Computed values

[r2SCAN] KNa2CuO2 (I4mm): density = 2.98 g/cm³, energy above competing phases = 7 meV/atom, cohesive energy = 3.33 eV/atom
[QSGW] Zn3Ta2O8 (C2/c): least direct gap by QSGW = 7.18 eV; vs experiment: band gap 4.5 eV (powder, UV-Vis diffuse reflectance)
[r2SCAN] La27Ir17Si (P1), (001)-oriented surface: surface energy = 0.8 J/m2
[r2SCAN+rVV10] Zr8C3N2 (C2/m), (221)-oriented surface: surface energy = 2.0 J/m2
[r2SCAN] ScHfOs2 (Fm-3m), (311)-oriented surface: surface energy = 2.6 J/m2
[r2SCAN] α-molybdenum trioxide: electronic permittivity = 4.96; vs experiment: electronic permittivity 5.31
[r2SCAN] V3Rh2 (I4/mmm): volume = 14 Å³/atom
[r2SCAN+rVV10] YMg6Zr (P4/mmm): density = 2.88 g/cm³, energy above competing phases = 22 meV/atom, cohesive energy = 2.68 eV/atom, states at Fermi level = 0.23 per eV per atom
[HSE06] Sr4V4O11 (Pm): calculated band gap = 2.0 eV
[HSE06] Cs6K3AlSb4 (P63/mmc): calculated band gap = 1.4 eV
[r2SCAN] NbCo2B4 (Immm): elongation of the equilibrium shape = 1.06, flatness of the equilibrium shape = 1.01, share of the equilibrium shape on its main form of face = 58 %, mean surface energy of the equilibrium shape = 2.687 J/m², formation energy of a 5 nm particle = -0.298 eV per atom, sphericity of the equilibrium shape = 0.92
[r2SCAN] LiHfGe (I4/mmm): density = 8.28 g/cm³, energy above competing phases = 22 meV/atom, cohesive energy = 4.51 eV/atom, states at Fermi level = 0.33 per eV per atom
[r2SCAN] K3SbSeS3 (R3c): formation energy = -1.1 eV/atom
[r2SCAN] HfZn4 (Imma): net magnetic moment = 0.0 μB/atom
[r2SCAN+rVV10] Sr2Sb (R-3m), (0001) surface: surface energy = 0.2 J/m2
[r2SCAN] Ta2Ni7 (C2/m), (100)-oriented surface, NM calculation: work function = 4.5 eV